Task: estimate the GGA-PBE result for Pb2HfGeN4 in Cm.
Answer: lattice parameter a 9.763 angstrom, b-axis lattice constant 6.002 angstrom, unit-cell parameter c 5.463 angstrom, calculated density 8.920 g/cm^3, mean nearest-neighbor separation 2.026 angstrom and interaxial angle β in the conventional cell 122.9 deg

Task: estimate the GGA-PBEsol result for Be12Co in I4/mmm.
Answer: lattice parameter a 7.128 angstrom, unit-cell parameter c 4.069 angstrom, calculated density 2.684 g/cm^3, mean nearest-neighbor separation 2.116 angstrom, d_min(Be–first shell) 2.035 angstrom and maximum first-shell bond length around beryllium 2.569 angstrom
Experimentally, it has a = 7.237, c = 4.249 Å (ThMn12 type) and a density of 2.493 g/cm³ (X-ray density).

Task: estimate the GGA-PBE result for InAlAsSb in R3m.
Answer: lattice parameter a 3.934 angstrom, unit-cell parameter c 21.38 angstrom, calculated density 5.885 g/cm^3 and mean nearest-neighbor separation 2.768 angstrom

Q: What does GGA-PBEsol give for Si3CGe2 in P3m1?
A: The lattice parameter a is 3.634 angstrom, the unit-cell parameter c is 9.080 angstrom, the calculated density is 3.862 g/cm^3, the mean nearest-neighbor separation is 2.146 angstrom, the d_min(Ge–first shell) is 2.301 angstrom and the maximum first-shell bond length around germanium is 2.378 angstrom.

Task: estimate the GGA-PBE result for Dy2Fe3Ni9As7 in P-6.
Answer: lattice parameter a 9.404 angstrom and unit-cell parameter c 3.815 angstrom

Task: estimate the r2SCAN+D3(BJ) result for ReSSe in P63mc (under an applied pressure of 1 GPa).
Answer: lattice parameter a 3.197 angstrom, unit-cell parameter c 12.41 angstrom, calculated density 8.988 g/cm^3 and mean nearest-neighbor separation 2.426 angstrom

Task: estimate the GGA-PBE result for La2Y2N3F3 in Pm.
Answer: lattice parameter a 6.494 angstrom, b-axis lattice constant 3.733 angstrom, unit-cell parameter c 7.144 angstrom, calculated density 5.327 g/cm^3, mean nearest-neighbor separation 2.333 angstrom and interaxial angle β in the conventional cell 93.31 deg

Q: What does GGA-PBE give for tetragonal K2SnBr6 (+1.2% (001) biaxial strain)?
A: The lattice parameter a is 7.641 angstrom, the unit-cell parameter c is 11.08 angstrom, the calculated density is 3.471 g/cm^3, the mean nearest-neighbor separation is 2.842 angstrom, the d_min(Sn–first shell) is 2.653 angstrom and the maximum first-shell bond length around tin is 2.655 angstrom.
In experiments on unstrained K2SnBr6 (phase not stated), the density is 3.783 g/cm³.

Q: What does GGA-PBE give for V7Ir3Pt18 in P-3m1?
A: The lattice parameter a is 5.524 angstrom and the unit-cell parameter c is 15.77 angstrom.

Task: estimate the PBE+U result for InCr3Ga2O9 in Cmcm.
Answer: lattice parameter a 9.680 angstrom, b-axis lattice constant 5.797 angstrom and unit-cell parameter c 12.03 angstrom

Task: estimate the GGA-PBEsol result for Li8SiO6 in P63cm.
Answer: lattice parameter a 5.399 angstrom, unit-cell parameter c 10.62 angstrom, calculated density 2.226 g/cm^3, mean nearest-neighbor separation 1.841 angstrom, d_min(O–first shell) 1.642 angstrom and maximum first-shell bond length around oxygen 2.036 angstrom
In the lab, it shows a = 5.424, c = 10.626 Å (diffraction).

Q: What does GGA-PBEsol give for FeB-type TiSi in Pnma (uniaxially strained by -1% along [010])?
A: The lattice parameter a is 6.482 angstrom, the b-axis lattice constant is 3.586 angstrom, the unit-cell parameter c is 4.970 angstrom, the calculated density is 4.366 g/cm^3, the mean nearest-neighbor separation is 2.462 angstrom and the d_min(Si–first shell) is 2.381 angstrom.
In experiments on TiSi (Pnma), a = 6.55, b = 3.64, c = 4.99 Å (published cell of synthetic TiSi, on the paper's own axes). In experiments on unstrained TiSi (yeite, FeB type, Pnma), the density is 4.24 g/cm³ (single crystal, calculated from EBSD cell and empirical formula).

Q: What does GGA-PBE give for Hf3TaFe8 in P3m1?
A: The lattice parameter a is 4.904 angstrom, the unit-cell parameter c is 7.979 angstrom, the calculated density is 11.62 g/cm^3 and the mean nearest-neighbor separation is 2.573 angstrom.

Q: What does GGA-PBEsol give for θ-Al2O3 in C2/m?
A: The lattice parameter a is 11.81 angstrom, the b-axis lattice constant is 2.919 angstrom, the unit-cell parameter c is 5.635 angstrom, the calculated density is 3.593 g/cm^3, the mean nearest-neighbor separation is 1.791 angstrom and the interaxial angle β in the conventional cell is 104.1 deg.
In the lab, it shows a = 11.86, c = 5.63 Å (powder, X-ray diffraction, on the paper's own axes) and a density of 3.69 g/cm³ (θ).

Q: What does GGA-PBE give for Ti2Mo3Ni in Cm (under an applied pressure of 1.5 GPa)?
A: The lattice parameter a is 9.246 angstrom, the b-axis lattice constant is 2.645 angstrom, the unit-cell parameter c is 8.436 angstrom, the calculated density is 8.060 g/cm^3, the mean nearest-neighbor separation is 2.623 angstrom and the d_min(Mo–first shell) is 2.590 angstrom.

Q: What does GGA-PBE give for 2H-CuGaO2 in P63/mmc?
A: The lattice parameter a is 3.022 angstrom, the unit-cell parameter c is 11.57 angstrom, the calculated density is 6.001 g/cm^3, the mean nearest-neighbor separation is 1.910 angstrom, the d_min(Cu–first shell) is 1.873 angstrom and the maximum first-shell bond length around copper is 1.873 angstrom.
When CuGaO2 (R-3m) is measured, the density is 6.034 g/cm³ (X-ray).

Task: estimate the GGA-PBE result for Ru2IrNi in P3m1.
Answer: lattice parameter a 2.707 angstrom, unit-cell parameter c 8.426 angstrom, calculated density 14.07 g/cm^3 and mean nearest-neighbor separation 2.597 angstrom

Q: What does GGA-PBE give for HfZr2GeO8 in P-4m2?
A: The lattice parameter a is 3.549 angstrom, the unit-cell parameter c is 10.73 angstrom, the calculated density is 6.903 g/cm^3, the mean nearest-neighbor separation is 2.018 angstrom, the d_min(O–first shell) is 1.979 angstrom and the maximum first-shell bond length around oxygen is 2.039 angstrom.

Task: estimate the GGA-PBEsol result for HgZnSSe in P3m1 (+0.8% (0001) biaxial strain).
Answer: lattice parameter a 4.076 angstrom, unit-cell parameter c 13.41 angstrom, calculated density 6.487 g/cm^3, mean nearest-neighbor separation 2.454 angstrom, d_min(Hg–first shell) 2.518 angstrom and maximum first-shell bond length around mercury 2.629 angstrom

Task: estimate the GGA-PBEsol result for WCrO6 in P4cc (under an applied pressure of 2.5 GPa).
Answer: lattice parameter a 4.932 angstrom, unit-cell parameter c 7.896 angstrom, calculated density 5.737 g/cm^3 and mean nearest-neighbor separation 1.729 angstrom

Task: estimate the LDA result for Cs2PbSnI6 in P4/m.
Answer: lattice parameter a 8.397 angstrom, unit-cell parameter c 6.253 angstrom, calculated density 5.097 g/cm^3, mean nearest-neighbor separation 3.221 angstrom, d_min(I–first shell) 3.054 angstrom and maximum first-shell bond length around iodine 3.126 angstrom

Q: What does r2SCAN+D3(BJ) give for TaSSe in P63mc (under an applied pressure of 1 GPa)?
A: The lattice parameter a is 3.374 angstrom, the unit-cell parameter c is 12.44 angstrom, the calculated density is 7.906 g/cm^3 and the mean nearest-neighbor separation is 2.504 angstrom.

Q: What does GGA-PBE give for RuPdSi4 in R-3m (+0.5% (0001) biaxial strain)?
A: The lattice parameter a is 3.913 angstrom, the unit-cell parameter c is 42.74 angstrom, the calculated density is 5.625 g/cm^3, the mean nearest-neighbor separation is 2.450 angstrom, the d_min(Si–first shell) is 2.400 angstrom and the maximum first-shell bond length around silicon is 2.705 angstrom.

Q: What does PBE+U give for Sr2YFe3O8 in P4/mmm?
A: The lattice parameter a is 3.891 angstrom and the unit-cell parameter c is 11.88 angstrom.
Measurements on it find a = 3.875, c = 11.675 Å (diffraction).